USb$_{2}$O$_{6}$ [C2/m, monoclinic]; r²SCAN+rVV10; ρ$_{calc}$: 7.26 g/cm^3; energy above the convex hull of competing phases: 7 meV per atom; cohesive energy per atom: 5.47 eV/atom
Li$_{2}$WO$_{4}$ [P2/c, monoclinic]; DFT (r2SCAN); ρ$_{calc}$: 5.90 g/cm^3; energy above the convex hull of competing phases: 78 meV per atom; cohesive energy per atom: 5.56 eV/atom
θ-CuAl2 [I4/mcm]; DFT (r2SCAN); resistivity ρ at 300 K: 5.6 μΩ cm [experiment: resistivity 6.5 μΩ cm (295 K)]
RbNa$_{2}$CuO$_{2}$ [Pnnm, orthorhombic], temperature: 300; DFT (r2SCAN); relative weight of four-phonon processes in the scattering of heat-conducting phonons at 300 K (r2SCAN Boltzmann transport): 16 %; Λ at κ$_{cum}$/κ$_{L}$ = 0.5 (r2SCAN phonon BTE, 300 K): 4.0 nm
Ba$_{4}$Ti$_{3}$SnO$_{12}$ [Cm, monoclinic], without spin polarization; r²SCAN+rVV10; formation enthalpy: -3.25 eV/atom
RbPd$_{5}$TlTe$_{2}$ [P4/mmm, tetragonal]; phonons alone in r²SCAN, at 300 K; electronic mean free path ℓ at T = 300 K calculated with r²SCAN: 8.4 nm
Sc(CN$_{2}$)F [C2/c, monoclinic]; hybrid DFT (HSE06); calculated E$_{g}$: 4.80 eV
Al2BiTe2 [P-3m1], temperature: 300; r²SCAN+D4; lattice thermal conductivity along the most conductive direction at 300 K (dispersion-corrected r2SCAN): 6.6 W m⁻¹ K⁻¹; lattice contribution to the thermal conductivity along the least conducting axis at 300 K, calculated by solving the BTE with the r²SCAN functional: 0.20 W m⁻¹ K⁻¹; lattice thermal conductivity anisotropy κ$_{max}$/κ$_{min}$ at 300 K (dispersion-corrected r2SCAN): 32.5; directionally averaged lattice thermal conductivity κ$_{l}$ at 300 K for a monoisotopic composition (Peierls–Boltzmann equation, r2SCAN): 4.79 W m⁻¹ K⁻¹; r2SCAN BTE mode-averaged phonon linewidth normalized by frequency at 300 K: 1.1 %; Λ at κ$_{cum}$/κ$_{L}$ = 0.5 (r2SCAN phonon BTE, 300 K): 32.6 nm
Sc$_{3}$SnB [Pm$\bar{3}$m, cubic]; PBEsol, Reuss's bound at 300 K; PBEsol Reuss bulk modulus K$_{R}$ at 300 K: 85.8 GPa
HgF$_{2}$ [Fm$\bar{3}$m, cubic]; r²SCAN+rVV10; volume per atom: 14.0 A^3/atom [experiment: volume 14.17 Å³/atom (diffraction)]
LaBr$_{3}$(ClO$_{2}$)$_{2}$ [C2/m, monoclinic]; evGW0 from PBE; E$_{g}$^dir (evGW₀): 4.05 eV
SrAlSn [P6$_{3}$mc, hexagonal]; linear response in PBEsol; EPC constant λ: 0.54
La3Sn [Pm-3m]; r²SCAN+rVV10; calculated E$_{g}$: 0.00 eV
CaTiGeO$_{5}$ [Cc, monoclinic]; DFT (r2SCAN); bulk elastic modulus: 114 GPa
TiTaIrPt$_{5}$ [P4/mmm, tetragonal]; DFT (r2SCAN); magnetic moment: 0.00 μB per atom
Ga5SbP4 [Imm2]; hybrid DFT (HSE06); calculated E$_{g}$: 1.33 eV